Formula  Symmetry  Case  Functional  Remark  Result  experiment
cubic LiPtGa$_2$  Fm-3m  -  DFT-PBE  -  density of states within about 0.4 eV of the Fermi level 0.229 states/eV per atom  -
trigonal CdZn$_2$O$_3$  P3m1  Mg$_{Zn}$ (site 3 of 4), 1 out of 12  DFT-PBE  -  substitution energy -2.5 eV  -
Hf2ZrTiO8  I-4  -  rVV10+U  -  theoretical band gap 3.8 eV  -
WC-type TaC(11-20) surface  P-6m2  7.6-Å-thick slab  DFT (LDA)  doubtful  density of states within about 0.2 eV of the Fermi level 0.365 states/eV per atom  -
orthorhombic LaScO3  Pnma  (001) surface, 5.6 Å film  r2SCAN+D3(BJ)-ATM  -  theoretical band gap 3.9 eV  bulk LaScO3 (Pnma): band gap = 6.0 eV (onset of optical conductivity)
GaAl3P2As2  P1  neutral P-on-As antisite (next to 2 Al and 2 Ga), 32-atom cell, from the pure elements  PET-OMAD-S (machine-learned potential)  -  defect formation energy -0.2 eV  -
orthorhombic CoNiSi$_4$  Pmmn  Va$_{Ni}^{0}$, 24-atom supercell  DFT-PBE  -  density of states within about 0.4 eV of the Fermi level 0.257 states/eV per atom  -
trigonal TiWCu  P3m1  W$_{Ti}^{0}$, 27-atom supercell, referenced to the pure elements  DFT-r2SCAN  -  defect formation energy -0.1 eV  -